Mg2Zn6SeS3Te4 (No. 42) was studied in r2SCAN, where its average volume per atom equals 25.2 Å³ per atom.

Pb2CdSTe2 (No. 164) was studied in HSE06, where its average volume per atom equals 29.5 Å³ per atom.

Within SevenNet-0 (machine-learned potential), ScB4 (No. 127) is found to have an average volume per atom of 9.4 Å³ per atom.

Within MS0, BaSrCa2Te8 (P422) is found to have an average volume per atom of 34.6 Å³ per atom.

Within r2SCAN, TaPd9Ga2 (No. 139) is found to have an average volume per atom of 14.8 Å³ per atom.

Within PBEsol, chalcopyrite CuFeS2 (remark: not the ground state; doubtful) is found to have an average volume per atom of 15.8 Å³ per atom. In experiments on it, the volume is 18.22 Å³/atom (diffraction).

Within PET-OMat-S (machine-learned potential), Pb3Sn2S4Se (I4mm) is found to have an average volume per atom of 27.1 Å³ per atom.

Within LDA, Sr3PdAl3Ge2 (No. 189) is found to have an average volume per atom of 21.8 Å³ per atom.

Within r2SCAN, V3Mo (No. 63) is found to have an average volume per atom of 13.8 Å³ per atom.

Within PET-MAD-S 1.6 (machine-learned potential), K2MgZrSe4 (No. 10) is found to have an average volume per atom of 26.2 Å³ per atom.

Ti2VSi3 (No. 38) was studied in PET-OMat-S (machine-learned potential), where its average volume per atom equals 14.1 Å³ per atom.

CaCu2AsSb (No. 156) was studied in MACE-MPA-0 (machine-learned potential), where its average volume per atom equals 21.7 Å³ per atom.